Calculations on Ru₃Ge (Pm3̄m, #221) with DFT-HSE06 yield a cell volume per atom of 14 Å^3/atom.
Calculations on CaCuZnGe₂ (I4̄m2, #119) with r2SCAN+SOC yield a cell volume per atom of 18 Å^3/atom.
Calculations on RbAuC₂ (P4/mmm, #123) with SOGGA11 (remark: doubtful: it relaxed to a cell whose proportions differ from the given one's by over 8%) yield a cell volume per atom of 33 Å^3/atom.
With HISS+SOC, we obtain for ordered Zr₁.₅Ti₀.₅CPb (P3m1, #156) a cell volume per atom of 17 Å^3/atom.
With rev-vdW-DF2, we obtain for AgSnGaF₆ (P3, #143) (under biaxial strain of +1.5% in the (0001) plane) a cell volume per atom of 14 Å^3/atom.
Calculations on HfSe₃ (Cmcm, #63) (at 1 GPa) with DFT (LDA) yield a cell volume per atom of 21 Å^3/atom.
Calculations on TaMoSi2C4 (P3m1) (P3m1 order with 20% unlike pairs) with DFT-r2SCAN yield a cell volume per atom of 12 Å^3/atom.
With DFT-PBEsol, we obtain for CuAu-type CuInS₂ a cell volume per atom of 21 Å^3/atom. Measurements on CuInS2 (I-42d) find a volume of 21.22 Å³/atom (diffraction).